Calculated properties

Crystal; Space group; Case; Theory; Remark; Result; experiment
Au2In2Sb; P-3m1, #164; -; HSE06; doubtful; N(E) within ~0.2 eV of EF 0.360 states/eV per atom; -
As2Te2Se; P2_1/m, #11; -; LDA; -; ΔEf 0.03 eV/atom; -
Ga7P3As2Sb2; R3m; -; GFN1-xTB (tight binding); -; "elastic stiffness c44 21.88 GPa; polycrystalline Poisson's ratio ν (Hill average) 0.314; empirical Vickers hardness estimate 3.909 GPa; longitudinal sound speed in the polycrystalline material 4.516 km/s; polycrystalline transverse sound velocity 2.352 km/s; elastic Debye temperature θD 269.1 K"; -
PbHgSSe; P3m1; -; PET-OMat-S (machine-learned potential); -; ΔEf -0.34 eV/atom; -
Ba2Rh2Si3Ge3; C2, #5; [001] axis strained uniaxially by -0.75%; PBEsol; -; lowest Γ-point phonon frequency excluding acoustic modes (imaginary reported as negative) 86.35 cm-1; -
Cs2LiIrO6; Fm-3m, #225; -; r2SCAN; doubtful; harmonic mean of the directional hole effective masses 5.419 m_0; -
ScGe; Cmcm, #63; -; r2SCAN; without LO-TO splitting; highest-frequency Γ mode without LO–TO splitting 264 cm-1; -
La2Ni3Ge; P-6m2, #187; (0001)-plane biaxial strain: -1%; r2SCAN; -; lowest Γ-point phonon frequency excluding acoustic modes (imaginary reported as negative) 73.52 cm-1; -
PtAs2; C2/c; -; PBEsol; -; bulk modulus K 104 GPa; PtAs2 (cubic pyrite, Pa-3): bulk modulus 224 GPa (powder, synchrotron X-ray diffraction in diamond anvil cell)
Ti4Cu; I4/m, #87; -; PBEsol; -; calculated E_gap 0.00 eV; -
Y2Si3; Imm2; -; PBEsol; -; room-temperature resistivity 51.3 μΩ·cm; -
NiAs-type PtPb; -; -; PBEsol; -; "N(E) within ~0.4 eV of EF 0.468 states/eV per atom; highest phonon frequency at q = 0 for the cell used in the calculation 167.7 cm-1"; -
PdAlO2; R-3m, #166; -; r2SCAN; -; "N(E) within ~0.2 eV of EF 0.110 states/eV per atom; Drude ħω_p (rms average over x, y and z) 4.048 eV; free-carrier plasma energy in the ab plane 4.899 eV; c-axis Drude plasma frequency 1.073 eV; mean ρ0 × λ over crystal directions 23.20 10⁻¹⁶ Ω m²; (ρλ)_ab 15.84 10⁻¹⁶ Ω m²"; -
Ta7Mo; Cmmm, #65; -2.4% equibiaxial strain in (010), other strain components zero; EAM (force field); without LO-TO splitting; highest-frequency Γ mode without LO–TO splitting 204 cm-1; -
Ba3SrCa2S6; Cm, #8; -; vdW-DF; -; ΔEf -2.48 eV/atom; -
CsMgBiBr6; P312, #149; -; PBEsol; -; "elastic stiffness c33 12.80 GPa; elastic stiffness c44 5.29 GPa; polycrystalline Poisson's ratio ν (Hill average) 0.336; longitudinal sound speed in the polycrystalline material 2.196 km/s; polycrystalline transverse sound velocity 1.091 km/s; elastic Debye temperature θD 107.1 K"; -
BaAg2Br8; I422, #97; -; r2SCAN; doubtful: it relaxed to a cell whose proportions differ from the given one's by over 8%; lowest Γ-point phonon frequency excluding acoustic modes (imaginary reported as negative) 30.63 cm-1; -
CdLa3Y2; P4/mmm, #123; -; SevenNet-0 (machine-learned potential); -; "polycrystalline shear modulus in the Voigt-Reuss-Hill approximation 4.54 GPa; E_Hill 13.05 GPa; elastic stiffness c11 37.87 GPa; elastic stiffness c12 33.49 GPa; elastic stiffness c13 31.50 GPa; elastic stiffness c33 45.81 GPa"; -
hcp In; P6_3/mmc, #194; -; vdW-DF-C09; -; atomic volume 26.6 A^3/atom; In (I4/mmm): volume 25.49 Å³/atom (diffraction)
Hf2TaSe4Te2; P3m1, #156; [1-100] axis strained uniaxially by +1%; r2SCAN+D3(BJ)-ATM; -; atomic volume 26.3 A^3/atom; -
MnP-type PdSi; Pnma, #62; -3% equibiaxial strain in (001), other strain components zero; PET-OMAD-S (machine-learned potential); -; lowest Γ-point phonon frequency excluding acoustic modes (imaginary reported as negative) 109.8 cm-1; -
Rb3LaBr6; R-3; -; HSE06; -; calculated smallest direct gap 5.760 eV; -
AgCuSc2Se4; I-4; at 4 GPa; PBE0-1/3; -; calculated smallest direct gap 3.919 eV; -
Pt2HfGe2; I4/mmm, #139; -; HSE12s; -; N(E) within ~0.2 eV of EF 0.330 states/eV per atom; -